Calculated properties

As measured, unstrained Al2SiO5 (kyanite, P-1) has a band gap of 9.4 eV (300 K, normal-incidence specular reflectance). kyanite (Al$_2$SiO$_5$) ([010] axis strained by +3%, remaining dimensions unchanged) was studied in evGW0@r2SCAN, where its calculated smallest direct gap equals 8.841 eV.
Within B1WC, Li2MgSiS4 (space group I-4) is found to have a calculated smallest direct gap of 4.655 eV.
Within TASK, B4SbAsP2 (space group Pm) is found to have a calculated smallest direct gap of 0.892 eV.
Within GGA-PBEsol, Tl3AsS3 (space group R3m) (+1.6% biaxial strain in the (0001) plane, other dimensions held) is found to have a calculated smallest direct gap of 0.850 eV.
Pb$_5$CdSe$_3$Te$_3$ (space group #156) (at the lattice parameters of Pb$_5$ZnSe$_3$Te$_3$) was studied in GGA-PBEsol, where its calculated smallest direct gap equals 0.466 eV.
Within r2SCAN+rVV10, zirconium molybdate (space group #164) (under 4.5 GPa pressure) is found to have a calculated smallest direct gap of 3.535 eV.
AgInAl$_2$Te$_4$ (space group #82) was studied in HSE (remark: doubtful), where its calculated smallest direct gap equals 1.181 eV.
Within LDA, ordered Hf$_{0.5}$Zr$_{0.5}$S$_{1.75}$Se$_{0.25}$ (space group #156) is found to have a calculated smallest direct gap of 0.938 eV.
Within HSE, ordered RhSbSe$_{0.25}$S$_{0.75}$ (space group #146) is found to have a calculated smallest direct gap of 1.766 eV and a hole mass (harmonic mean over directions) of 0.341 m_e.
Within rMS-RPBEl, Sn3Ge2Si7 (space group P3m1) is found to have a calculated smallest direct gap of 0.444 eV.
Within HSE06+D3, C$_7$H$_3$F$_2$As (space group #11) is found to have a calculated smallest direct gap of 3.364 eV.
Within DD-r2SCANH, KBaP (space group #216) (+1.2% (110) biaxial strain) is found to have a calculated smallest direct gap of 2.309 eV.
HgInBr$_4$ (space group #2) was studied in HSE06+D3(BJ), where its calculated smallest direct gap equals 3.405 eV and its hole mass (harmonic mean over directions) equals 1.161 m_e.
Within LDA, Sc$_2$In$_2$P$_3$F$_3$ (space group #5) is found to have a calculated smallest direct gap of 0.449 eV.
Within GGA-PBEsol, inverse spinel magnesium orthotitanate (space group #74) (+3% (010) biaxial strain) is found to have a calculated smallest direct gap of 2.354 eV.
orthorhombic perovskite potassium niobate (under 7.5 GPa pressure) was studied in vdW-DF2, where its calculated smallest direct gap equals 2.519 eV.
When Al2S3 (P61) is measured, the band gap is 4.1 eV. aluminum sulfide (space group #109) was studied in GW (G0W0@r2SCAN), where its calculated smallest direct gap equals 5.094 eV.
Within HSE, CdGaAlSe$_2$TeS (space group #1) (at the lattice parameters of MgGaAlSe$_2$TeS) is found to have a calculated smallest direct gap of 2.438 eV.
HgBe$_2$Te$_3$ (space group #44) was studied in r²SCAN, where its calculated smallest direct gap equals 1.690 eV.
Within HSE06+D3(BJ), C4H6N2O4 (space group P-1) is found to have a calculated smallest direct gap of 4.813 eV.
As measured, unstrained PbO (P4/nmm) has a smallest direct gap of 2.84 eV (300 K, optical absorption). litharge (lead(II) oxide) (uniaxially strained by +2% along [100]) was studied in HSE, where its calculated smallest direct gap equals 3.295 eV and its hole mass (harmonic mean over directions) equals 1.638 m_e.
Within rVV10, C4H20B4Cl2N2O6 (space group P-1) (at 2 GPa) is found to have a calculated smallest direct gap of 3.769 eV.
Sn$_2$BiScSe$_2$S$_3$ (space group #8) (+3.6% (001) biaxial strain) was studied in WC, where its calculated smallest direct gap equals 0.736 eV.
Within evGW0@r2SCAN, TiSeHBr (space group #160) is found to have a calculated smallest direct gap of 2.539 eV.